* BeHfSi in P6_3/mmc, no. 194: DFT (PBE) (remark: without LO-TO splitting) highest Γ-point phonon frequency 675 cm-1
* Sn3C6Si in R3m, no. 160: PET-OMAD-S (machine-learned potential) lowest optical phonon frequency at Γ (imaginary shown as negative) 27.77 cm-1
* Ti2Nb4C3 in P-3m1: r2SCAN meta-GGA volume per atom 14.0 Å³/atom
* TiNbMoSi6 in P2, no. 3, +2.4% biaxial strain in the (001) plane, other dimensions held: DFT (PBEsol) computed energy band gap 0.00 eV
* CoNi2Pd in I-4m2, no. 119, on the lattice of CoNi2Cu: DFT (PBEsol) average nearest-neighbor distance ⟨dNN⟩ 2.449 Å, average of the 12 shortest interatomic distances from the Pd site 2.467 Å
* α-Bi2O3 in P2_1/c, no. 14: AM05 computed direct band gap 2.450 eV; vs experiment: Bi2O3 (β, tetragonal, P-421c): band gap = 2.58 eV
* Cd3ZnSe4 in Pm, no. 6, at 2 GPa: DFT (PBEsol) d_max from Zn to its first coordination shell 2.465 Å, (V − V0)/V0 -3.330 %
* MoP2 in C2/m, no. 12: DFT (PBEsol) unit-cell parameter a 8.444 Å, unit-cell edge length b 3.127 Å, cell length c 7.450 Å, theoretical density 6.108 g/cm3, average nearest-neighbor distance ⟨dNN⟩ 2.381 Å, β angle of the conventional unit cell 119.2 deg; vs experiment: c = 7.472 Å (X-ray diffraction, on the paper's own axes)
* WMoN2 in P-6m2, no. 187, P-6m2 order with 62% unlike pairs: r2SCAN meta-GGA density of states N(E) averaged over approximately EF ± 0.4 eV 0.529 states/eV per atom, configurational energy relative to the ordered P-6m2 structure containing 25% unlike pairs 3.885 meV/atom
* Sn2SeTe in P4/mmm, no. 123, +2.25% biaxial strain in the (100) plane, other dimensions held: MACE-MPA-0 (machine-learned potential) elastic strain energy 8.526 meV/atom, mean in-plane normal stress in the tension-positive convention 1.917 GPa
* A-type Y2O3 in P-3m1, at 2.5 GPa: PBE0 computed energy band gap 6.51 eV; vs experiment: Y2O3 (Ia-3) at ambient pressure: band gap = 5.6 eV (approximate value)
* SiGe in P1, no. 1, at 10 GPa: r2SCAN meta-GGA (remark: without LO-TO splitting) highest Γ-point phonon frequency 516 cm-1; vs experiment: Si0.5Ge0.5 (diamond-type random alloy, Fd-3m): highest zone-centre phonon = 490 cm⁻¹ (film, 300 K, Raman scattering)
* hexagonal WSi2 in P6222: DFT (PBE) volume per atom 13.6 Å³/atom; vs experiment: WSi2 (I4/mmm): volume = 13.48 Å³/atom (diffraction)
* Ta2O5 in Cm: DFT (PBE) electron effective mass m* 2.30 mₑ
* MgCd2ZnO4 in Cm, at 15 GPa: HSE06@PBE computed energy band gap 1.63 eV
* Zr2HfN3 in Immm, no. 71: DFT (PBEsol) density of states N(E) averaged over approximately EF ± 0.2 eV 0.327 states/eV per atom